formula & space group & system & functional & remark & result & observed \\
\hline
ordered Al$_{0.5}$Ga$_{0.5}$P$_{0.75}$As$_{0.25}$ & Pm, No. 6 & P = 2 GPa & DFT-PBE & - & direction-averaged hole mass m$_h$ (harmonic mean) 0.299 m_e & - \\
L10 PdFe & - & - & CHGNet 0.3.0 (machine-learned potential) & doubtful: it relaxed to a cell whose proportions differ from the given one's by over 8% & volume per atom 13.9 Å³ per atom & - \\
Co3InSnS2 & R-3m & -1.5% biaxial strain in the (11-20) plane & DFT-PBE & - & energy relative to the unstrained structure 5.008 meV per atom; average in-plane stress (tensile positive) -3.295 GPa & - \\
Na2PrTe2F & Cmmm & - & SevenNet-0 (machine-learned potential) & - & VRH shear modulus G 15.20 GPa; Young's modulus (Voigt–Reuss–Hill average) 38.86 GPa; ν (Hill average) 0.278; longitudinal sound speed in the polycrystalline material 3.519 km s⁻¹; aggregate shear-wave velocity V$_S$ 1.951 km s⁻¹; Θ$_D$ (elastic) 203.9 K & - \\
NbTi3Si2Ge2 & Pmmm & - & DFT-PBEsol & - & formation enthalpy -0.50 eV atom⁻¹ & - \\
CdBi$_2$Se$_4$ & - & freestanding sheet, fixed PbBi$_2$Se$_4$ cell & DFT-PBEsol & - & average nearest-neighbor distance 2.835 Å; thickness t measured between outermost atomic centres 9.883 Å; mean bond length between the Cd site and its 6 nearest neighbours 2.826 Å & - \\
HfZrN & Cmmm & at 4 GPa & DFT (LDA) & - & electronic DOS g(E$_F$) 0.483 states/eV per atom & - \\
chalcopyrite copper aluminum diselenide & - & - & DFT-HSE06 & - & calculated min. direct gap 2.114 eV & band gap = 2.6 eV \\
indium monosulfide & Fm$\bar{3}$m, No. 225 & - & DFT-PBE & - & N(E) within ~0.2 eV of E$_F$ 0.485 states/eV per atom & - \\
SrGa$_3$ & Pm$\bar{3}$m, No. 221 & - & MACE-MPA-0 (machine-learned potential) & - & formation enthalpy -0.22 eV atom⁻¹ & - \\
Sr2HfTiO6 & Pmm2 & +3% biaxial strain in the (010) plane & DFT-r2SCAN & doubtful & direction-averaged hole mass m$_h$ (harmonic mean) 1.424 m_e; energy relative to the unstrained structure 20.30 meV per atom & - \\
Cu$_6$PtGa & P4/mmm, No. 123 & ε$_{biax}$ = -3% in the (110) plane & RPBE & - & calculated electronic band gap 0.00 eV & - \\
ordered In$_{0.5}$Al$_{0.5}$P$_{0.5}$Sb$_{0.5}$ & P3m1, No. 156 & +2% equibiaxial strain in (10$\bar{1}$0), other strain components zero & DFT-PBE & - & N(E) within ~0.2 eV of E$_F$ 0.087 states/eV per atom; energy relative to the unstrained structure 8.266 meV per atom; average in-plane stress (tensile positive) 2.265 GPa & - \\
cadmium pyrotantalate & Fd$\bar{3}$m, No. 227 & ε$_{biax}$ = +3% in the (110) plane & DFT-PBEsol & - & energy relative to the unstrained structure 20.78 meV per atom; average in-plane stress (tensile positive) 8.684 GPa & - \\
SnMoO$_4$ & Cmmm, No. 65 & - & DFT-PBE & - & N(E) within ~0.2 eV of E$_F$ 0.317 states/eV per atom; spin polarization around the Fermi energy 88.04 %; largest atomic spin magnetic moment 1.679 Bohr magnetons & - \\
CsCl-type TlBr & Pm-3m & - & B3PW91 & - & calculated min. direct gap 2.673 eV & smallest direct gap = 3.05 eV (optical) \\